Calculated properties

BeTeO4 in I-4, #82
functional: CHGNet 0.3.0 (machine-learned potential)
volume: 15 Å³/atom

NaTl-type LiCd in Fd-3m, #227
functional: PBEsol+D3(BJ)
volume: 17 Å³/atom

ordered Ge0.5Sn0.5O2 in Cmmm, #65
functional: MACE-MPA-0 (machine-learned potential)
volume: 11 Å³/atom

dicesium chromium tetrachloride in I4/mmm, #139
functional: SevenNet-l3i5 (machine-learned potential)
volume: 33 Å³/atom

rubidium copper scandium nitride (RbCuScN2) in P-4m2, #115, uniaxial [100] strain of +2%
functional: PBEsol
volume: 18 Å³/atom

cadmium tin oxide (CdSnO2) in P2_1/m, #11
functional: PBE+D3(BJ)
volume: 17 Å³/atom

LaCN2Cl in P21/m, +3% biaxial strain in the (001) plane
functional: PET-OMAD-S (machine-learned potential)
volume: 17 Å³/atom
observed: unstrained LaCN2Cl (P21/m): volume = 15.92 Å³/atom (diffraction)

hcp copper
functional: PBEsol
volume: 11 Å³/atom
observed: Cu (Fm-3m): volume = 11.60 Å³/atom (diffraction)